AuIn2 (No. 62), -0.8% (100) biaxial strain; GGA-PBEsol; volume: 21.7 Å³ per atom; vs observed: unstrained AuIn2 (Fm-3m): volume = 22.91 Å³/atom (diffraction)
B2PN (Amm2); r²SCAN+rVV10; volume: 12.4 Å³ per atom
Mg3Cu4Ga (No. 139); PET-OMat-S (machine-learned potential); volume: 14.8 Å³ per atom
Ti5Ga2 (No. 12); PET-OMat-S (machine-learned potential); volume: 16.4 Å³ per atom
calcium fluoride (CaF2) (No. 225), -1.5% (110) biaxial strain; SCAN+rVV10; volume: 13.1 Å³ per atom; vs observed: unstrained CaF2 (Fm-3m): volume = 13.59 Å³/atom (298 K, diffraction)
Zr2Nb2AlGa (No. 129); r²SCAN; volume: 19.2 Å³ per atom
Ti4CoAl3 (Cm), -0.5% biaxial strain in the (001) plane; HSE; volume: 15.2 Å³ per atom
ordered Sc0.875Al0.125N (No. 44), at a pressure of 8 GPa; SevenNet-l3i5 (machine-learned potential); volume: 12.5 Å³ per atom